{"formula": "orthorhombic B3GaN2P2", "sg": "Amm2", "case": "under 1.5 GPa", "xc": "r2SCAN", "computed bandgap [eV]": 0.00}
{"formula": "monoclinic ordered PtGe0.25Si0.75", "sg": "Pm", "case": "uniaxial strain ∥ [010]: -0.5%", "xc": "PBE", "longest Pt bond length in the first coordination shell [Å]": 3.044, "average transverse strain [%]": 0.195}
{"formula": "Ge2Ga2Se5", "sg": "P-3m1", "xc": "LDA", "remark": "without LO-TO splitting", "highest phonon wavenumber at q = 0 (without LO–TO splitting) [1/cm]": 233}
{"formula": "tetragonal CuHf2Si4Zn", "sg": "P-4m2", "xc": "PET-OMAD-S (machine-learned potential)", "lowest zone-center optical phonon frequency (negative if imaginary) [1/cm]": 99.27}
{"formula": "MoReSe4", "sg": "P-6m2", "xc": "r2SCAN+D3(BJ)", "DOS within ~0.2 eV of EF [states/eV per atom]": 0.603}
{"formula": "orthorhombic AlAsInSb", "sg": "Pmm2", "xc": "PET-OMat-S (machine-learned potential)", "average volume per atom [Å³/atom]": 29.7}
{"formula": "rhombohedral AsErLaP", "sg": "R3m", "case": "uniaxial strain ∥ [0001]: +1%", "xc": "PBE", "average transverse strain [%]": -0.302}
{"formula": "trigonal ordered MgS0.5Te0.5", "sg": "P3m1", "case": "ε_biax = +1.2% in the (11-20) plane", "xc": "PBEsol0", "computed bandgap [eV]": 2.77}
{"formula": "rhombohedral CuGaO2", "sg": "R3m", "measured": "CuGaO2 (rhombohedral delafossite, R-3m): highest zone-centre phonon 729 cm⁻¹ (Raman spectroscopy)", "xc": "PBEsol", "remark": "without LO-TO splitting", "highest phonon wavenumber at q = 0 (without LO–TO splitting) [1/cm]": 552}
{"formula": "orthorhombic KO3PdY", "sg": "Imm2", "xc": "revPBE", "directionally averaged hole effective mass (harmonic mean) [m_0]": 2.061}
{"formula": "hexagonal BaNi10Zr", "sg": "P6/mmm", "xc": "PET-OMat-S (machine-learned potential)", "heat of formation [eV/atom]": -0.05}
{"formula": "Sr3B2Cr3O12", "sg": "P-62m", "xc": "PBE+U", "length of lattice vector a [Å]": 8.669, "cell length c [Å]": 3.714}